First-principles data

1. ferroelectric LiO3Ta: PBE (remark: doubtful) conduction-band effective mass 1.00 mₑ
2. ordered Cd0.5Zn0.5Te (P3m1), (11-20) surface, 6.6 Å thin film: LDA (remark: doubtful: it includes the strain energy of another functional's geometry) surface energy γ 0.36 J/m2
3. ordered Ge0.5Si0.5O2 (P2_1/c), (010) surface, 8.7 Å thin film: PBE surface energy γ 0.82 J/m2
4. B27 SiTi, (001) surface, 19.9 Å thin film: LDA (remark: doubtful: it includes the strain energy of another functional's geometry) surface energy γ 2.84 J/m2
5. AlLiS2 (I-42d): PBE conduction-band effective mass 0.44 mₑ
6. Al2Ga2N3P (P3m1), S(P), on 1 of 4 sublattice sites: PBEsol energy of substitution -0.75 eV
7. willemite-II Si3N4 (I-43d): r²SCAN computed widest band gap in the vicinity of the Fermi level 4.607 eV, computed electronic gap between occupied and empty levels 4.607 eV [measured: Si3N4 (amorphous): band gap 5.0 eV (stoichiometric)]
8. InGaN2 (I-42d), Cd substituting for Ga, 1 in 8: r²SCAN energy of substitution 3.65 eV
9. Al2Te3 (R3), neutral Te vacancy (site 3 of 4), 30-atom cell: LDA computed electronic gap between occupied and empty levels 0.000 eV
10. Cu5Ni (C2/m), (100) surface, 12.2 Å thin film: PBEsol density of states N(E) averaged over approximately EF ± 0.2 eV 0.479 states/eV per atom
11. GeO6Si2 (C2), Al(Si), on 1 of 8 sublattice sites: PBE length of lattice vector a 8.861 angstrom, cell length b 5.062 angstrom, c lattice constant 5.595 angstrom, mean distance between the dopant and its 4 nearest neighbours 1.749 angstrom, atomic volume change ΔΩ/Ω0 2.121 %
12. WZ InP, (10-10) surface, 3.6 Å thin film: HSE06@PBE computed Eg (direct) 2.328 eV [measured: InP (P63mc): band gap 1.42 eV (nanostructure, 300 K, photoluminescence)]
13. HgZnSeTe (P3m1), (11-20) surface, 8.5 Å film: LDA IP 5.42 eV
14. GeN4Si2 (P2_1/m), C(N) (site 3 of 4), on 1 of 16 sublattice sites: PBEsol length of lattice vector a 7.769 angstrom, cell length b 2.985 angstrom, c lattice constant 7.771 angstrom, mean distance between the dopant and its 3 nearest neighbours 1.839 angstrom, atomic volume change ΔΩ/Ω0 1.236 %
15. Pb5S4Se (C2/m): PBE (remark: without LO-TO splitting) highest Γ-point phonon frequency 210 cm⁻¹
16. Ni, (0001) film, about 8 Å thick, with Cu for the outermost Ni: PBE E_vac − EF 4.97 eV
17. rutile O2V (P4_2/mnm): PBEsol formation enthalpy -2.37 eV per atom [measured: formation enthalpy -713 kJ/mol, or -2.46 eV/atom (tetragonal)]
18. sphalerite (SZn): PBE+D3 volume per atom 19.5 Å³/atom [measured: volume 20.51 Å³/atom (diffraction)]
19. MgS3Zn2 (Cc), (010) surface, 17.2 Å thin film: HSE06@PBE computed VBM–CBM gap 3.91 eV
20. ordered Mg0.25Zn0.75SiN2 (P1): PBEsol formation enthalpy -0.99 eV per atom
21. E-phase NiSiTi: PBEsol density of states N(E) averaged over approximately EF ± 0.4 eV 0.553 states/eV per atom
22. MgO: revPBE computed Eg (direct) 4.832 eV [measured: band gap 7.7 eV (direct, optical)]
23. Al3S4 (I4_1/amd), Ga(Al) (6-fold site), on 1 of 12 sublattice sites: PBEsol density of states N(E) averaged over approximately EF ± 0.4 eV 0.203 states/eV per atom
24. NbS4W (P-6m2), P(S) (next to 3 W), on 1 of 16 sublattice sites: PBE (remark: doubtful: it includes the strain energy of another functional's geometry) energy of substitution 1.67 eV